Calculated properties

When cesium lithium ruthenium phosphide (Cs4Li2RuP4) in No. 111 is calculated with r2SCAN, the largest atomic magnetic moment is 0.82 μ_B, the magnetization is 0.00 T and the energy of the lowest non-ferromagnetic order relative to the ferromagnetic state is -65 meV per magnetic atom.
We ran r2SCAN on FeZn intermetallic in No. 123 and found that its largest atomic magnetic moment is 2.73 μ_B, its magnetization is 1.18 T, its magnitude of the spin polarization at the Fermi level is 38 % and its energy of the lowest non-ferromagnetic order relative to the ferromagnetic state is 49 meV per magnetic atom.
When VMoCl4F2 in No. 12 is calculated with r²SCAN+U, the largest atomic magnetic moment is 1.71 μ_B, the magnetization is 0.00 T and the energy of the lowest non-ferromagnetic order relative to the ferromagnetic state is -13.2 meV per magnetic atom.
We ran r²SCAN+U on lithium manganese oxide (LiMn5O8) in No. 12 (remark: the magnetic order is undecided) and found that its largest atomic magnetic moment is 3.96 μ_B, its magnetization is 0.79 T and its energy of the lowest non-ferromagnetic order relative to the ferromagnetic state is -4.1 meV per magnetic atom.
We ran HSE06 on vanadium dioxide(M1) in No. 14 and found that its largest atomic magnetic moment is 0.77 μ_B, its magnetization is 0.39 T and its energy of the lowest non-ferromagnetic order relative to the ferromagnetic state is 9 meV per magnetic atom.
We ran r2SCAN on D03 Fe3Ga and found that its largest atomic magnetic moment is 2.71 μ_B, its magnetization is 1.84 T, its magnitude of the spin polarization at the Fermi level is 72 % and its energy of the lowest non-ferromagnetic order relative to the ferromagnetic state is 113 meV per magnetic atom. In experiments on it, the ordered moment is 2.5 μB (for Fe).
When iron antimonate in No. 113 is calculated with r²SCAN+U, the largest atomic magnetic moment is 4.01 μ_B, the magnetization is 0.00 T and the energy of the lowest non-ferromagnetic order relative to the ferromagnetic state is -87 meV per magnetic atom.
When Rb2LiCuCl6 in Fm-3m is calculated with r²SCAN+rVV10, the largest atomic magnetic moment is 0.81 μ_B, the magnetization is 0.00 T and the energy of the lowest non-ferromagnetic order relative to the ferromagnetic state is -39 meV per magnetic atom.
When tantalum nickel germanide (Ta2Ni3Ge) in No. 194 is calculated with r2SCAN, the largest atomic magnetic moment is 0.59 μ_B, the magnetization is 0.44 T, the magnitude of the spin polarization at the Fermi level is 3 % and the energy of the lowest non-ferromagnetic order relative to the ferromagnetic state is 32 meV per magnetic atom.
When RbZrVF7 in Cmcm is calculated with r²SCAN+U, the largest atomic magnetic moment is 2.27 μ_B, the magnetization is 0.00 T and the energy of the lowest non-ferromagnetic order relative to the ferromagnetic state is -1 meV per magnetic atom.
We ran r²SCAN+U on calcium vanadium oxide (Ca2VO4) in No. 62 (remark: the magnetic order is undecided) and found that its largest atomic magnetic moment is 0.72 μ_B, its magnetization is 0.00 T and its energy of the lowest non-ferromagnetic order relative to the ferromagnetic state is -1 meV per magnetic atom.
When LiGd2ZnAl2 intermetallic in No. 12 is calculated with r2SCAN, the largest atomic magnetic moment is 7.42 μ_B, the magnetization is 0.00 T, the magnitude of the spin polarization at the Fermi level is 0.0 % and the energy of the lowest non-ferromagnetic order relative to the ferromagnetic state is -54 meV per magnetic atom.
We ran r2SCAN on CuNb2O6 in P21/c (remark: the magnetic order is undecided) and found that its largest atomic magnetic moment is 0.69 μ_B, its magnetization is 0.00 T and its energy of the lowest non-ferromagnetic order relative to the ferromagnetic state is -1 meV per magnetic atom.
We ran r2SCAN on manganese chromium oxide (MnCrO3) in No. 204 and found that its largest atomic magnetic moment is 4.54 μ_B, its magnetization is 1.08 T, its magnitude of the spin polarization at the Fermi level is 100 % and its energy of the lowest non-ferromagnetic order relative to the ferromagnetic state is -14 meV per magnetic atom.
When FeCr(BO3)2 in No. 148 is calculated with PBE, the largest atomic magnetic moment is 3.77 μ_B, the magnetization is 0.26 T and the energy of the lowest non-ferromagnetic order relative to the ferromagnetic state is -278 meV per magnetic atom.
When Sc2Co2In in P4/mbm is calculated with r2SCAN, the largest atomic magnetic moment is 1.45 μ_B, the magnetization is 0.25 T, the magnitude of the spin polarization at the Fermi level is 41 % and the energy of the lowest non-ferromagnetic order relative to the ferromagnetic state is 4 meV per magnetic atom.
When ZrVCo intermetallic in No. 63 is calculated with r2SCAN, the largest atomic magnetic moment is 0.81 μ_B, the magnetization is 0.00 T, the magnitude of the spin polarization at the Fermi level is 0.0 % and the energy of the lowest non-ferromagnetic order relative to the ferromagnetic state is -22 meV per magnetic atom.
When iron germanide (Fe8Ge) in No. 148 is calculated with r2SCAN, the largest atomic magnetic moment is 2.78 μ_B, the magnetization is 2.25 T, the magnitude of the spin polarization at the Fermi level is 17 % and the energy of the lowest non-ferromagnetic order relative to the ferromagnetic state is 252 meV per magnetic atom.
When potassium chromium sulfide (KCrS) in No. 129 is calculated with r2SCAN, the largest atomic magnetic moment is 3.65 μ_B, the magnetization is 0.00 T, the magnitude of the spin polarization at the Fermi level is 0.0 % and the energy of the lowest non-ferromagnetic order relative to the ferromagnetic state is -506 meV per magnetic atom.
When TiV2P2S in No. 194 is calculated with r2SCAN, the largest atomic magnetic moment is 1.93 μ_B, the magnetization is 0.00 T and the magnitude of the spin polarization at the Fermi level is 0.0 %.
When MnFeAlB2 in Amm2 is calculated with PBE, the largest atomic magnetic moment is 1.36 μ_B, the magnetization is 0.00 T, the magnitude of the spin polarization at the Fermi level is 0.0 % and the energy of the lowest non-ferromagnetic order relative to the ferromagnetic state is -12 meV per magnetic atom.
We ran r2SCAN on cobalt phosphide (Co8P) in No. 65 (remark: the magnetic order is undecided) and found that its largest atomic magnetic moment is 2.04 μ_B, its magnetization is 1.49 T, its magnitude of the spin polarization at the Fermi level is 51 % and its energy of the lowest non-ferromagnetic order relative to the ferromagnetic state is 3.7 meV per magnetic atom.
When Mn2FeF6 in P-1 is calculated with r²SCAN+U, the largest atomic magnetic moment is 4.24 μ_B, the magnetization is 0.61 T and the energy of the lowest non-ferromagnetic order relative to the ferromagnetic state is -17 meV per magnetic atom.
We ran HSE06 on KSrTiOsO6 in No. 70 and found that its largest atomic magnetic moment is 1.31 μ_B, its magnetization is 0.00 T and its energy of the lowest non-ferromagnetic order relative to the ferromagnetic state is -132 meV per magnetic atom.